AsGe2P, nanosheet, under an in-plane biaxial strain of +4.5%
functional: HSE06
calculated direct gap E_g,dir: 1.707 eV

orthorhombic GeSc2SeTe3 [Imm2], ε_biax = +1.5% in the (100) plane
functional: HSE06
calculated direct gap E_g,dir: 1.122 eV

MgSn2ZnO4 [P4mm]
functional: r²SCAN+rVV10
calculated direct gap E_g,dir: 1.614 eV

trigonal BrI2Na3 [P-3m1]
functional: PBE+D3(BJ)
calculated direct gap E_g,dir: 3.352 eV

HfZrO4 [Pmmn], +1% uniaxial strain along [100]
functional: GW (G₀W₀@PBE)
calculated direct gap E_g,dir: 5.852 eV

R-Nb2O5 [C2/m]
functional: PBE
calculated direct gap E_g,dir: 2.905 eV
experiment: Nb2O5 (orthorhombic T-phase, Pbam): band gap 3.42 eV (powder, UV-vis spectroscopy)

rhombohedral BF2NaO3Zn2 [R-3c], 5 GPa
functional: LAK
calculated direct gap E_g,dir: 4.090 eV

Mg2SnSiAs4 [I-4]
functional: PBE
calculated direct gap E_g,dir: 1.145 eV

Pb2ZrSnO6 [I4mm]
functional: SCAN
calculated direct gap E_g,dir: 2.964 eV

wurtzite ClCu
functional: HSEsol
calculated direct gap E_g,dir: 2.261 eV
experiment: ClCu (F-43m): band gap 3.4 eV (direct)

SbSI [P21/m], -1.5% uniaxial strain along [100]
functional: HSE06@PBE
remark: doubtful: the cells may differ in a second way, such as a distortion that only some of them made, so their differences needn't come from the stated change
calculated direct gap E_g,dir: 2.146 eV
experiment: unstrained SbSI (phase not stated): smallest direct gap 2.03 eV (thermoabsorption)

tetragonal P2Zn3, uniaxially strained by -3% along [110]
functional: PBE+D3(BJ)
calculated direct gap E_g,dir: 0.221 eV
experiment: unstrained P2Zn3 (P42/nmc): band gap 1.5 eV

Pb3Zr2S7 [I4/mmm]
functional: LDA
calculated direct gap E_g,dir: 0.846 eV

cubic perovskite PbSnO3 [Pm-3m], at 5 GPa
functional: revPBE
calculated direct gap E_g,dir: 3.078 eV
experiment: PbSnO3 (Fd-3m) at ambient pressure: band gap 2.8 eV (powder, UV-vis diffuse reflectance)

AuAsP2O7 [C2]
functional: PBE
calculated direct gap E_g,dir: 2.414 eV

monoclinic Al2Ga3InP6 [Pm]
functional: GW (G₀W₀@PBE)
calculated direct gap E_g,dir: 2.189 eV